HISS run on rock-salt GaP (Fm-3m) finished: volume = 16.5 Å³ per atom [observed: GaP (F-43m): volume = 20.24 Å³/atom (diffraction)]
HSE06+D3 run on alpha-KrF2 (I4/mmm) (remark: without LO-TO splitting) finished: highest zone-center phonon frequency = 532 cm⁻¹